Computed values

At the DFT (PBEsol) level, PtNi (space group Pmmn) shows a compression modulus of 251 GPa. At the SevenNet-0 (machine-learned potential) level, Ir$_{3}$SrZn$_{2}$ (space group No. 191) shows a compression modulus of 144 GPa. According to SevenNet-0 (machine-learned potential), Co2Ga3 (space group P-3m1) has a compression modulus of 125 GPa. At the DFT (r2SCAN) level, ILa$_{2}$O$_{4}$Yb (space group No. 123) shows a compression modulus of 56 GPa. According to MACE-MPA-0 (machine-learned potential), Al$_{4}$Co$_{2}$Ru (space group No. 160) has a compression modulus of 136 GPa. According to MACE-MPA-0 (machine-learned potential), ordered Mg$_{0.2}$Cd$_{0.8}$Se$_{0.4}$Te$_{0.6}$ (space group No. 160) has a compression modulus of 36 GPa. According to DFT (PBEsol), BaPbSn2O6 (space group Amm2) has a compression modulus of 137 GPa. At the GFN1-xTB (tight binding) level, ST12 C shows a compression modulus of 496 GPa. As measured, C (diamond, Fd-3m) has a bulk modulus of 442 GPa (isothermal). At the DFT (LDA) level, Ba3GeO (space group Pm-3m) shows a compression modulus of 47 GPa. According to DFT (PBEsol), Ag9NTe3 (space group Pm-3m) has a compression modulus of 80 GPa. According to PET-OMat-S (machine-learned potential), Fe$_{3}$Mn$_{2}$ (space group No. 139) has a compression modulus of 178 GPa. Experiment gives Fe3Mn2 (alloy, Fm-3m) a bulk modulus of 123 GPa (293 K, ultrasonic pulse-echo overlap). According to Stillinger-Weber (force field), ordered CdSe$_{0.5}$S$_{0.25}$Te$_{0.25}$ (space group No. 1) (80% unlike-species pairs, P1 ordering) has a compression modulus of 52 GPa. According to PET-OMat-S (machine-learned potential), CoPd$_{3}$ (space group No. 194) has a compression modulus of 162 GPa. At the PET-MAD-S 1.6 (machine-learned potential) level, CaGa$_{2}$Te$_{4}$ (space group No. 111) shows a compression modulus of 28 GPa. At the MACE-MPA-0 (machine-learned potential) level, AgAl$_{6}$CuIr$_{2}$ (space group No. 156) shows a compression modulus of 125 GPa. At the SevenNet-0 (machine-learned potential) level, Heusler TiRu2Al (space group Fm-3m) shows a compression modulus of 201 GPa. According to PET-OMat-S+D3(BJ) (machine-learned potential), MgSc$_{2}$Se$_{4}$ (space group No. 82) has a compression modulus of 27 GPa. According to DFT (r2SCAN), TiVInC (space group P63mc) has a compression modulus of 138 GPa. According to DFT (PBEsol), H$_{5}$InRb$_{2}$ (space group No. 123) has a compression modulus of 17 GPa. According to MACE-MPA-0 (machine-learned potential), BiMoTi$_{2}$Zr$_{4}$ (space group No. 38) has a compression modulus of 107 GPa. At the SevenNet-0 (machine-learned potential) level, Cd$_{5}$HgS$_{4}$Se$_{2}$ (space group No. 156) shows a compression modulus of 48 GPa. At the DFT (PBEsol) level, YAuSi (space group P63/mmc) shows a compression modulus of 109 GPa. According to DFT (LDA), B2 RuTi has a compression modulus of 249 GPa. According to PET-MAD-S 1.6 (machine-learned potential), CuMgSe$_{2}$ (space group No. 187) has a compression modulus of 60 GPa. According to PET-OMat-S (machine-learned potential), PtTi$_{5}$ (space group No. 12) (in the V$_{5}$Pt lattice) has a compression modulus of 251 GPa. At the MACE-MPA-0 (machine-learned potential) level, Ni2RuAl4 (space group R3m) shows a compression modulus of 131 GPa. At the hybrid DFT (HSE06) level, SnGeO4 (space group I-4m2) shows a compression modulus of 184 GPa. According to MACE-MPA-0 (machine-learned potential), CoN$_{3}$Sr$_{3}$ (space group No. 63) has a compression modulus of 60 GPa. At the SevenNet-0 (machine-learned potential) level, AgCs$_{2}$F$_{6}$Na (space group No. 225) shows a compression modulus of 28 GPa. At the DFT (PBEsol) level, Hf$_{2}$O$_{6}$RbSc (space group No. 123) shows a compression modulus of 150 GPa. At the PET-OMat-S (machine-learned potential) level, CuH$_{6}$PbTi (space group No. 216) shows a compression modulus of 61 GPa. At the PET-MAD-S 1.6 (machine-learned potential) level, Pd$_{2}$Sn$_{2}$Y (space group No. 139) shows a compression modulus of 95 GPa.